## Mg-Pt compound MgPt$_5$ (No. 65), -0.75% uniaxial strain along [100]
r2SCAN meta-GGA results
volume: 15.2 A^3/atom

## stannite Cu2CdSnS4 (I-42m), +2.4% uniaxial strain along [100]
PBEsol+D3(BJ) results
calculated bandgap energy: 0.00 eV
observed: unstrained Cu2CdSnS4 (I-42m): optical gap = 1.37 eV

## strontium gold copper germanide SrAuCuGe$_2$ (No. 119)
HSE12 results
B$_0$: 79 GPa

## Au2HgSiS3Te (Cm), +2.25% biaxial strain in the (001) plane, other dimensions held
r2SCAN meta-GGA results
energy relative to the unstrained structure: 4.176 meV atom⁻¹
average in-plane stress (tensile positive): 1.067 GPa

## Ga4As2PSb (I-4)
AM05 results
volume: 24.0 A^3/atom

## Mg-Pd-Ag compound Mg$_4$PdAg (No. 123)
AM05 results
lowest Γ-point phonon frequency excluding acoustic modes (imaginary reported as negative): 64.49 cm-1

## Ru-Ni-Al-In compound Ru$_4$Ni$_2$AlIn$_5$ (No. 139)
DFT (PBEsol) results
second-order elastic constant C$_{33}$: 251.0 GPa
second-order elastic constant C$_{44}$: 88.01 GPa
Poisson's ratio (Voigt–Reuss–Hill average): 0.312
longitudinal wave speed c$_L$ in a polycrystal: 5.160 km/s
S-wave velocity of the polycrystalline material: 2.697 km/s
elastic-constant Debye temperature T$_D$: 361.8 K

## yttrium copper sulfide YCuS$_2$ (No. 10)
r²SCAN+D3(BJ) results
calculated lowest direct bandgap: 1.726 eV

## Ti-Cu compound TiCu$_3$ (No. 123)
r2SCAN meta-GGA results
volume: 12.8 A^3/atom

## lanthanum rhodium phosphide LaRhP (No. 109), -2.4% uniaxial strain along [110], other dimensions held
DFT (PBEsol) results
remark: without LO-TO splitting
highest phonon wavenumber at q = 0 (without LO–TO splitting): 351 cm-1

## Ta$_2$SiB (No. 194)
HISS+SOC results
volume: 14.0 A^3/atom

## tantalum vanadium carbide TaV$_2$C$_3$ (No. 187)
DFT (PBEsol) results
magnetization M: 0.19 μB per atom

## Cs$_2$Pb$_2$STe$_2$ (No. 12)
DFT (PBEsol) results
B$_0$: 13 GPa

## Be$_2$STe (No. 122), +3.6% biaxial strain in the (001) plane
DD-RSH-CAM results
calculated lowest direct bandgap: 2.973 eV

## V$_2$CSb (No. 194)
HSE06 hybrid DFT results
B$_0$: 145 GPa

## barium strontium gallium silicide Ba$_3$SrGa$_4$Si$_4$ (No. 187), -1.5% uniaxial strain along [0001]
HISS results
calculated bandgap energy: 0.00 eV

## In-Ga-Bi compound InGaBi$_2$ (No. 122)
DFT-LDA results
lowest Γ-point phonon frequency excluding acoustic modes (imaginary reported as negative): 27.31 cm-1

## titanium tungsten oxide TiW$_2$O$_8$ (No. 12), on the lattice of ZrW2O8
DFT-LDA results
calculated lowest direct bandgap: 2.224 eV

## potassium gold hydride K$_2$AuH$_5$ (No. 107)
PET-OMat-S (machine-learned potential) results
B$_0$: 13 GPa

## wurtzite ZnTe
LDA+SOC results
calculated bandgap energy: 0.69 eV
observed: ZnTe (P63mc): band gap = 2.3 eV (nanostructure, micro-photoluminescence of single nanowires at room temperature)

## Ba-Au-Ga compound BaAu$_2$Ga$_2$ (No. 139), +2.25% uniaxial strain along [001], other dimensions held
r2SCAN meta-GGA results
mean nearest-neighbour distance: 2.825 Å
shortest Ga–neighbor distance in the first coordination shell: 2.636 Å
first-shell Ga bond distance (max.): 2.636 Å

## cesium gallium selenide CsGaSe$_2$ (No. 15), at 1 GPa
DFT (PBEsol) results
calculated bandgap energy: 2.41 eV

## In6P3SbAs2 (C2/m)
r2SCAN meta-GGA results
S-wave velocity of the polycrystalline material: 2.233 km/s
elastic-constant Debye temperature T$_D$: 262.5 K

## YCoBN (No. 129)
DFT (PBEsol) results
B$_0$: 210 GPa